| Compound | Symmetry | System | Functional | Remark | Result | experimental value |
|---|---|---|---|---|---|---|
| magnesium iodide | R$\bar{3}$m | - | an optimally tuned hybrid (PBE-based) | - | tuned short-range Fock exchange fraction α 46.1 %; spread of the Wannier function used for tuning 2.37 Å² | - |
| Zr$_{2}$B$_{2}$H$_{3}$ | R$\bar{3}$m | - | PBE | - | shear modulus G 112 GPa; Young's modulus 282 GPa | - |
| Mg$_{3}$CuAu$_{2}$In$_{3}$ | P$\bar{6}$2m | - | r2SCAN | - | B$_{0}$ 78 GPa | - |
| MgAl$_{2}$P$_{2}$ | P6$_{3}$/mmc | - | r2SCAN | - | E$_{form}$ -0.57 eV per atom | - |
| Fe$_{3}$(H$_{2}$PO$_{4}$)(PO$_{4}$)(OH)$_{5}$·H$_{2}$O | Cm | double counting: following, kelvin: 600 | PBEsol+DMFT at 600 K, paramagnetic | - | E$_{g}$ (DMFT, paramagnetic) 4.0 eV; largest screened local moment along one axis from paramagnetic DMFT 4.7 μ_B; largest equal-time local moment along one axis in DMFT 4.74 μ_B | - |
| UAu3Si | I4mm | - | PBE | - | volume per atom 20.1 Å3/atom | - |
| Li$_{2}$InGaS$_{4}$ | Pc | - | r2SCAN+rVV10 | - | net spin moment 0.00 μB per atom | - |
| vanadium phosphorus trisulfide | P$\bar{3}$1m | orbitals: P S V | r2SCAN+rVV10 | - | calculated smallest direct bandgap minus fundamental bandgap of an isolated layer 0.24 eV; ionisation energy of a free-standing layer 5.44 eV; ΔE$_{vac}$ across an isolated layer 0.00 eV; calculated E$_{g}$(monolayer) − E$_{g}$(bulk) 0.37 eV; net magnetic moment per unit area of a freestanding monolayer 0 μB per nm² | - |
| RbMnClF$_{3}$ | P$\bar{6}$2m | - | r2SCAN+U | - | ρ 3.16 g/cc; E$_{compound}$ − E$_{competing}$ phases 86 meV per atom | - |
| LiAlSi | F$\bar{4}$3m | - | r2SCAN+rVV10 | - | B$_{0}$ 68 GPa | - |
| KAgBi$_{2}$O$_{4}$ | P$\bar{1}$ | - | HSE06 | - | calculated band gap 2.61 eV | - |
| Na2Ba2OTe2 | P4/nmm | - | HSE06 | - | calculated band gap 2.75 eV | - |
| NaBaCrH$_{6}$ | F$\bar{4}$3m | - | r2SCAN | - | volume per atom 13.2 Å3/atom | - |
| LiAgC$_{2}$ | P$\bar{6}$m2 | - | HSE06 | - | calculated band gap 2.25 eV | - |
| Na$_{2}$YbCdSb$_{2}$ | Pmc2$_{1}$ | - | r2SCAN+rVV10 | - | ρ 5.89 g/cc; E$_{compound}$ − E$_{competing}$ phases -14 meV per atom; atomisation energy per atom 2.62 eV per atom | - |
| 1T-niobium disulfide | - | - | r2SCAN+rVV10 | - | ρ 4.47 g/cc; E$_{compound}$ − E$_{competing}$ phases 42 meV per atom; atomisation energy per atom 5.49 eV per atom; DOS(E$_{F}$) 0.64 per eV per atom | NbS2 (phase not stated): density = 4.4 g/cm³, cohesive energy = 5.68 eV per atom |
| Rb$_{2}$LiDyBr$_{6}$ | Fm$\bar{3}$m | - | r2SCAN+rVV10 | - | E$_{form}$ -2.04 eV per atom | - |
| Ni(NH3)2Br2 | Cm | - | r2SCAN+rVV10 | - | maximum local magnetic moment 1.47 μ_B; J$_{s}$ 0.00 T; energy by which FM order is favored over the best competing order -93 meV per magnetic atom | - |
| NaNiRuO4 | P-1 | - | r2SCAN | the magnetic order is undecided | net spin moment 0.00 μB per atom | - |
| Ta$_{2}$FeB$_{2}$ | P4/mbm | - | PBE | - | volume per atom 11.3 Å3/atom | - |
| LuCuSe$_{2}$ | P$\bar{4}$n2 | - | r2SCAN+D4 | - | E$_{form}$ -1.29 eV per atom | - |
| RbAlF4 | P-62m | - | r2SCAN | - | volume per atom 14.6 Å3/atom | RbAlF4 (P4/mbm): volume = 13.74 Å³/atom (diffraction) |
| Mg(OH)2·H2O | P1 | - | r2SCAN+rVV10 | - | volume per atom 7.9 Å3/atom | - |
| Mn$_{3}$Rh$_{4}$As | Im$\bar{3}$m | - | r2SCAN+rVV10 | - | volume per atom 13.8 Å3/atom | - |